formula & symmetry & system & method & remark & result & observed \\
\hline
ZnSe & P6222 & - & PBE+D3(BJ) & - & lowest optical phonon frequency at Γ (imaginary shown as negative) 45.61 1/cm & - \\
TiNb3Co4 & P4/mmm & (001) in-plane biaxial strain of -1% & MACE-MPA-0 (machine-learned potential) & doubtful: it relaxed to a cell whose proportions differ from the given one's by over 8% & volume 14 Å³ per atom & - \\
Cd5Sn & R32 & - & PBE & - & ρ_calc 7.799 g/cm^3; average nearest-neighbour interatomic distance 3.136 Å; cell length a 5.465 Å; lattice constant c 16.82 Å; average distance from the Cd site to its 12 nearest neighbors 3.248 Å & - \\
MnAu & Pm-3m & +1% uniaxial strain along [001] & LDA & - & volume 15 Å³ per atom & - \\
H2O & C2221 & - & HSE06@PBE & - & calculated minimum direct energy gap 7.419 eV & H2O (ice, P63/mmc): optical gap = 7.4 eV (ultraviolet absorption edge) \\
Pt3Ni5Si4 & P3m1 & - & MACE-MPA-0 (machine-learned potential) & - & volume 13 Å³ per atom & - \\
wurtzite InAs & P63mc & (0001) in-plane biaxial strain of -1.5% & HSE06 & - & calculated bandgap energy 0.0 eV & InAs (wurtzite, P63mc): band gap = 0.44 eV (nanostructure, 300 K, polarized photocurrent spectroscopy) \\
ScInGa2O6 & R3 & - & MACE-MPA-0 (machine-learned potential) & - & B_0 177 GPa & - \\
InGa2Al3N6 & Cm & under uniaxial strain of +3% in the [100] direction & PBEsol & - & volume 12 Å³ per atom & - \\
GeBiSbSe4 & I-4m2 & - & SevenNet-0 (machine-learned potential) & - & E_f -0.2 eV atom⁻¹ & - \\
SrCa3Cr4O12 & Pm & - & PBE+U & - & cell length a 5.419 Å; b-axis length 7.573 Å; lattice constant c 5.420 Å; lattice parameter β (conventional cell) 90.10 degrees & - \\
Co2Cu2Si & Ccc2 & - & PBE & - & net magnetic moment μ 0.4 μB per atom & - \\
Ru2PtNi & Cmmm & - & r2SCAN & doubtful: it includes the strain energy of another functional's geometry & E_f 0.2 eV atom⁻¹ & - \\
GeSi3 & P3m1 & under an applied pressure of 2 GPa & revPBE & - & volume 21 Å³ per atom & - \\
FeYAsS & P4/nmm & spin-polarized, FM & PBE & - & E_f -0.9 eV atom⁻¹ & - \\
Sr2TiMnO6 & P4/mmm & - & PBEsol & not the ground state & volume 11 Å³ per atom & - \\
NbMo3 & R-3m & - & PET-OMAD-S (machine-learned potential) & - & B_0 234 GPa & - \\
In4Se3S & P3m1 & - & PBE+D3(BJ) & - & B_0 27 GPa & - \\
Ti2CSi & Pmm2 & (001) in-plane biaxial strain of +1.6% & PBEsol & - & electronic density of states near the Fermi level (within about 0.2 eV) 0.581 states/eV per atom; mean carrier speed at the Fermi energy 2.292 10⁵ m/s; energy difference ΔE with respect to the unstrained lattice 5.504 meV atom⁻¹; average in-plane normal stress (+ tensile, − compressive) 4.784 GPa & - \\
w-BN & P63mc & -2.25% biaxial strain in the (0001) plane & GFN1-xTB (tight binding) & - & lowest optical phonon frequency at Γ (imaginary shown as negative) 460.7 1/cm & - \\
TlGaPAs & R3m & - & PET-OMAD-S (machine-learned potential) & - & volume 25 Å³ per atom & - \\
CrNiAs & P-62m & +6.75% shear strain between [11-20] and [1-100] & PBEsol & - & average nearest-neighbour interatomic distance 2.356 Å; minimum first-shell distance around Ni 2.273 Å; d_max from Ni to its first coordination shell 2.882 Å & - \\
Ta5VN6 & P-62m & - & rSCAN & - & electronic density of states near the Fermi level (within about 0.4 eV) 0.141 states/eV per atom & - \\
theta-TaN & P-6m2 & +1% biaxial strain in the (0001) plane & PBEsol & - & volume 11 Å³ per atom & unstrained TaN (P-6m2): volume = 10.78 Å³/atom (diffraction) \\
Li2FeCoP2 & P-4m2 & -0.5% biaxial strain in the (001) plane & r2SCAN+rVV10 & doubtful: the average over energy may be far from the value at the Fermi level itself, and can even change the other way & electronic density of states near the Fermi level (within about 0.2 eV) 0.218 states/eV per atom & - \\
Hf3AlC & Pm-3m & in the Ti3AlC lattice & rSCAN & - & electronic density of states near the Fermi level (within about 0.2 eV) 0.321 states/eV per atom & - \\
Sc3InN4 & Pmmm & - & optB88-vdW & - & calculated minimum direct energy gap 0.723 eV & - \\
Mn2STe & Cm & - & PBE & - & net magnetic moment μ 2.5 μB per atom & - \\
Ba2AlNbO6 & Fm-3m & - & HSEsol & - & calculated bandgap energy 4.5 eV & - \\
HfNb2TiC4 & C2/m & (100) in-plane biaxial strain of -1% & r2SCAN & - & d_max from Ti to its first coordination shell 2.215 Å; relative change in the (100) interplanar spacing 0.602 % & - \\
Cr2PCl & P4mm & - & LDA & doubtful: the cell isn't fully relaxed & net magnetic moment μ 0.0 μB per atom & - \\
Cu & Im-3m & - & PBEsol & - & electronic density of states near the Fermi level (within about 0.2 eV) 0.322 states/eV per atom; mean carrier speed at the Fermi energy 10.57 10⁵ m/s & - \\